DFT results

At the r2SCAN level, hexagonal YCo₃Ni₂ (space group No. 191) shows a cell volume per atom of 13.6 Å^3/atom.

According to r²SCAN+rVV10, triclinic ordered GeSe₀.₂₅S₀.₇₅ (space group No. 2) has a cell volume per atom of 21.8 Å^3/atom.

At the r²SCAN+rVV10 level, rhombohedral Sn₂Te₂Se (space group No. 166) shows a cell volume per atom of 29.8 Å^3/atom.

According to r²SCAN+rVV10, CaIn2P2 (space group P63/mmc) has a cell volume per atom of 24.5 Å^3/atom. In the lab, CaIn2P2 (P63/mmc) shows a volume of 24.39 Å³/atom (90 K, diffraction).

At the r2SCAN level, Ba3CaIr2O9 (space group P-3m1) shows a cell volume per atom of 14.0 Å^3/atom.

According to r²SCAN+rVV10, Ga2GeTe (space group P-4m2) has a cell volume per atom of 26.1 Å^3/atom.

According to HSE06, monoclinic IrSb₂ (space group No. 14) has a cell volume per atom of 21.9 Å^3/atom.

At the r2SCAN level, cubic MnRu (space group No. 221) shows a cell volume per atom of 13.4 Å^3/atom.

According to r²SCAN+rVV10, parkerite-type Ni₃Bi₂Se₂ has a cell volume per atom of 19.1 Å^3/atom. Experimentally, it has a volume of 19.37 Å³/atom (diffraction).

According to r2SCAN, tetragonal Ru₃Si (space group No. 123) has a cell volume per atom of 13.0 Å^3/atom.

At the r2SCAN level, K3AuTe (space group Cmcm) shows a cell volume per atom of 39.9 Å^3/atom.

At the optB86b-vdW level, triclinic In₅SnSb₃Te (space group No. 1) shows a cell volume per atom of 36.0 Å^3/atom.

According to revTPSS, Pd4Ga3Ge (space group R3) has a cell volume per atom of 14.6 Å^3/atom.

According to r²SCAN+rVV10, monoclinic NdScBr₃ (space group No. 12) has a cell volume per atom of 29.7 Å^3/atom.

At the r²SCAN+rVV10 level, tetragonal Cu₂MgSnTe₄ (space group No. 121) shows a cell volume per atom of 29.5 Å^3/atom.

According to r2SCAN, CaGdO2 (space group R-3m) has a cell volume per atom of 14.1 Å^3/atom.

At the r2SCAN level, tetragonal Rh₇Sn (space group No. 123) shows a cell volume per atom of 14.4 Å^3/atom.

At the r²SCAN+rVV10 level, Hg3TeS2 (space group Fdd2) shows a cell volume per atom of 28.4 Å^3/atom.

At the HSE06 level, orthorhombic NaCd₂InS₄ (space group No. 31) shows a cell volume per atom of 26.2 Å^3/atom.

According to HSE06, orthorhombic K₄ZnW₃O₁₂ (space group No. 19) has a cell volume per atom of 20.9 Å^3/atom. Experiment gives K4ZnW3O12 (P-1) a volume of 17.56 Å³/atom (diffraction).

At the r2SCAN level, La2Zn6Ge3 (space group P-62m) shows a cell volume per atom of 19.1 Å^3/atom. Experimentally, it has a volume of 19.41 Å³/atom (diffraction).

According to r2SCAN, tetragonal Hf₂In₅ (space group No. 127) has a cell volume per atom of 23.2 Å^3/atom.

According to r²SCAN+rVV10, CuIn₅S₈ thiospinel has a cell volume per atom of 21.8 Å^3/atom.

At the r2SCAN level, trigonal KNb₆Se₈ (space group No. 147) shows a cell volume per atom of 20.9 Å^3/atom.

At the LDA level, rhombohedral Pt₂Te₃ (space group No. 166) shows a cell volume per atom of 22.9 Å^3/atom. Experiment gives it a volume of 23.54 Å³/atom (diffraction).

According to r2SCAN, monoclinic Ba₄Ir₃O₁₀ (space group No. 14) has a cell volume per atom of 15.0 Å^3/atom. Experimentally, Ba4Ir3O10 (P21/c) has a volume of 15.01 Å³/atom (diffraction).

At the r2SCAN level, hexagonal HfTaPd₆ (space group No. 194) shows a cell volume per atom of 15.5 Å^3/atom.

According to r2SCAN, tetragonal EuGd₂Se₄ (space group No. 122) has a cell volume per atom of 24.9 Å^3/atom.

According to r²SCAN0, monoclinic Ba₂O(SO₄) (space group No. 12) has a cell volume per atom of 17.5 Å^3/atom.

According to r2SCAN, cubic Tm₄PdTl (space group No. 216) has a cell volume per atom of 25.7 Å^3/atom.

According to r2SCAN, monoclinic Sr₂Ir₃Ga₉ (space group No. 15) has a cell volume per atom of 17.6 Å^3/atom.

According to r2SCAN, tetragonal Ta₅GeB₂ (space group No. 140) has a cell volume per atom of 14.2 Å^3/atom.